Calculated properties

SnCdCu2Te3S (Cm)
functional: PET-OMat-S (machine-learned potential)
transverse speed of sound in a polycrystal: 1.836 km/s
elastic Debye temperature: 200.5 K

NaPVO4 (I-4)
functional: OFR2
net moment: 0.43 μB/atom

CdI2-type hafnium(IV) selenide
functional: DD-PBE0
calculated band gap: 1.02 eV
observed: band gap 1.13 eV (1T octahedral layered)

AlAg2BSe4 (I-4)
functional: DFT (PBEsol)
volume: 21.3 Å³/atom

indium gallium zinc oxide (R3m), uniaxial strain ε = +2% along [0001]
functional: DFT (r2SCAN)
energy relative to the unstrained cell: 2.777 meV/atom
uniaxial stress, positive in tension: 3.866 GPa

InNiCu2Sn8 (I4/mmm)
functional: MACE-MPA-0 (machine-learned potential)
bulk modulus: 60 GPa

NbTiSi2 (C2/m)
functional: DFT (PBEsol)
calculated band gap: 0.00 eV

CaZn2Sn (Fm-3m)
functional: hybrid DFT (HSE06)
density of states within about 0.2 eV of the Fermi level: 0.206 states/eV per atom
shear modulus (Hill average): 5.02 GPa
Young's modulus (Hill average): 14.50 GPa
elastic constant C11: 56.99 GPa
elastic constant C12: 38.24 GPa
elastic constant C13: 34.21 GPa

Ga2Ge2O7 (Fd-3m)
functional: r2SCAN+D3(BJ)
energy of formation: -1.75 eV/atom

Hf2Zr2CN3 (Pmm2)
functional: hybrid DFT (HSE06)
remark: doubtful: it includes the strain energy of another functional's geometry
energy of formation: -1.67 eV/atom

CuBa2O3 (Immm)
functional: DFT (r2SCAN)
energy of formation: -2.18 eV/atom

BeRb2Cs2As2 (R-3m)
functional: DFT (PBEsol)
remark: doubtful
static permittivity: 9.0